Calculated properties

- SrSiF6 (space group R-3m): G0W0@r2SCAN, before the exciton calculated QP gap Eg (G₀W₀, no e–h interaction) 12.84 eV
- WFe3Co8Ga4 intermetallic (space group P4/mmm): r2SCAN maximum atomic magnetic moment μ_max 3.05 μ_B, μ_0M_s 1.11 T, magnitude of the spin polarization at the Fermi level 76 %, min(E_non-FM) − EFM 63 meV per magnetic atom
- La2MnGa10 intermetallic (space group I4/mmm): r2SCAN formation enthalpy -0.46 eV per atom
- silver gold selenide AgAu5Se3 (space group P63/mcm): r2SCAN+rVV10 magnetic moment per atom 0.00 μB/atom
- gadolinium zinc oxide GdZn3O4 (space group P21/m): r2SCAN (remark: the magnetic order is undecided) maximum atomic magnetic moment μ_max 6.86 μ_B, μ_0M_s 0.00 T, magnitude of the spin polarization at the Fermi level 0.00 %, min(E_non-FM) − EFM -4 meV per magnetic atom
- Ni2W2SiO10 (space group Cc): r2SCAN+U magnetic moment per atom 0.00 μB/atom
- Ag2SeO4 (space group Fddd): HSE06 cell volume per atom 15.3 Å^3/atom [experimental value: volume = 14.60 Å³/atom (diffraction)]
- CaHg3As6O18Br2 (space group P1): r2SCAN+rVV10 G-modulus 30 GPa, modulus of elasticity in tension 75 GPa
- yttrium aluminum molybdenum nitride YAlMoN4 (space group I222): r2SCAN calculated band gap 0.86 eV
- potassium sodium cadmium phosphide K2Na2CdP2 (space group R-3m): HSE06, on r2SCAN's cells HSE06 band gap pressure coefficient 100 meV per GPa, dE_g/d(ln V) (HSE06) -1.96 eV
- mercury molybdenum sulfide HgMoS2 (space group R3m): r2SCAN+rVV10 G-modulus 20 GPa, modulus of elasticity in tension 54 GPa
- Mn2Ir2Al intermetallic (space group I4/mmm): r2SCAN cell volume per atom 13.9 Å^3/atom
- cesium rubidium niobium selenide Cs2RbNbSe4 (space group Pnma): HSEsol calculated smallest direct band-gap energy Eg,dir 2.97 eV, bandgap calculated with spin–orbit coupling (SOC) 2.94 eV, crystallographic density Dx 4.18 g cm⁻³, ΔE vs. competing phases 7 meV/atom
- gallium vanadium oxide GaVO3 (space group R3c): r2SCAN+U cell volume per atom 10.0 Å^3/atom
- MoRu3 intermetallic (space group P63/mmc): PBEsol+DMFT at 600 K with a fixed double counting percentage of magnetic-ion-derived states at the poorer edge of the DMFT gap Eg, reported as 0 if Eg is zero or set by a wide band 0.00 %
- strontium aluminum titanium oxide Sr2Al2TiO7 (space group P-421m), (201) facet: r2SCAN γ_surf 1.03 J/m2
- NbVO4F2 (space group P1): r2SCAN+rVV10 calculated smallest direct band-gap energy Eg,dir 1.82 eV
- Ca2MgZnAs2I2 (space group P3m1): HSE06 magnetic moment per atom 0.00 μB/atom
- AgAuCF6 (space group P63mc): r2SCAN+rVV10 formation enthalpy -1.39 eV per atom
- MoMn intermetallic (space group Fd-3m), double counting: fixed, bands: r2scan, kelvin: 600: r2SCAN+DMFT at 600 K with a fixed double counting, paramagnetic paramagnetic DMFT band gap 0.0 eV, largest instantaneous local magnetic moment along one axis from DMFT 2.60 μ_B
- manganese silicide Mn3Si (space group P63/mmc), (30-31) facet: r2SCAN electron work function 4.22 eV
- copper magnesium oxide Cu2Mg3O5 (space group C2/m): r2SCAN+U B0 144 GPa
- lutetium aluminum oxide LuAl3O6 (space group Pna21): r2SCAN calculated band gap 5.46 eV
- barium iridium oxide Ba3Ir5O15 (space group P4/mbm): r2SCAN cell volume per atom 12.9 Å^3/atom